{"compound": "PrNi2Si2", "space_group": "I4/mmm", "method": "r2SCAN+rVV10", "cell volume per atom [Å³/atom]": 15.4, "expt.": "volume 15.72 Å³/atom (diffraction)"}